{"compound": "CaZnGa4O8", "space_group": "F-43m", "method": "r2SCAN", "formation energy referenced to the Fd3̄m phases of ZnGa₂O₄ and CaGa₂O₄ [meV atom⁻¹]": 17.35}
{"compound": "RhY₂Si₂", "space_group": "P4/mbm, No. 127", "method": "r2SCAN+rVV10", "density of states N(E) averaged over approximately E_F ± 0.2 eV [states/eV per atom]": 0.472}
{"compound": "AgNaTe", "space_group": "P6₃/mmc, No. 194", "method": "MVS", "theoretical minimum vertical band gap [eV]": 1.735}
{"compound": "PbZnBa₂", "space_group": "Fm3̄m, No. 225", "method": "MS1", "average volume per atom [Å³ per atom]": 37.3}
{"compound": "BaSbAs", "space_group": "P3m1, No. 156", "method": "r2SCAN+D3(BJ)", "average volume per atom [Å³ per atom]": 32.1}
{"compound": "Zn₂CaRbKSe₄", "space_group": "Cm, No. 8", "method": "r2SCAN", "mean bond length between the Ca site and its 10 nearest neighbours [angstrom]": 3.176}
{"compound": "ordered CdS₀.₂₅Se₀.₇₅", "space_group": "Pm, No. 6", "method": "PET-OMat-S (machine-learned potential)", "average volume per atom [Å³ per atom]": 28.9}
{"compound": "CuSr₂", "space_group": "I4/mmm, No. 139", "method": "PBEsol", "elastic tensor component C44 [GPa]": 11.69, "orientationally averaged unscreened plasma frequency [eV]": 4.050, "Drude ħω_p (ab-plane component) [eV]": 3.935, "unscreened plasma frequency along c [eV]": 4.270, "orientationally averaged ρλ figure of merit [10⁻¹⁶ Ω m²]": 14.96, "basal-plane ρλ [10⁻¹⁶ Ω m²]": 14.89}
{"compound": "Ni₃Ta", "space_group": "Pm3̄n, No. 223", "method": "PBEsol", "average volume per atom [Å³ per atom]": 12.1, "lab value": "Ni3Ta (Pmmn): volume 12.34 Å³/atom (diffraction)"}
{"compound": "LiNbO3-type MgTiO3", "space_group": "R3c", "method": "LDA+U", "theoretical minimum vertical band gap [eV]": 4.045, "lab value": "MgTiO3 (geikielite, R-3): band gap 3.7 eV"}
{"compound": "CsCl-type RuSc", "method": "LDA", "average volume per atom [Å³ per atom]": 15.4, "lab value": "volume 16.43 Å³/atom (diffraction)"}
{"compound": "ZnBaPH", "space_group": "P3m1, No. 156", "method": "r2SCAN", "E_form [eV/atom]": -0.84}
{"compound": "ferroelectric NbLiO₃", "space_group": "R3c, No. 161", "system": "(0001) plane strained biaxially by -2%", "method": "r2SCAN", "ΔE vs. the undeformed cell [meV atom⁻¹]": 6.359, "mean biaxial stress (tension positive) [GPa]": -4.974}
{"compound": "SnAgCu", "space_group": "P4/nmm, No. 129", "system": "at the lattice parameters of CuInSn", "method": "r2SCAN", "density of states N(E) averaged over approximately E_F ± 0.2 eV [states/eV per atom]": 0.416, "orientationally averaged unscreened plasma frequency [eV]": 7.461, "Drude ħω_p (ab-plane component) [eV]": 7.828, "unscreened plasma frequency along c [eV]": 6.667, "orientationally averaged ρλ figure of merit [10⁻¹⁶ Ω m²]": 9.787, "basal-plane ρλ [10⁻¹⁶ Ω m²]": 8.839}
{"compound": "Mg3PBrI2", "space_group": "Pm", "method": "r2SCAN", "crystallographic density D_x [g/cc]": 3.136, "mean nearest-neighbour (NN) spacing [angstrom]": 2.578, "a [angstrom]": 6.990, "lattice constant b [angstrom]": 4.327, "lattice parameter c [angstrom]": 7.661, "∠(a, c) of the conventional cell [deg]": 90.76}
{"compound": "Be₂RbF₅", "space_group": "C2, No. 5", "method": "PET-MAD-S 1.6+D3(BJ) (machine-learned potential)", "remark": "without LO-TO splitting", "highest optical phonon frequency at Γ [cm⁻¹]": 968}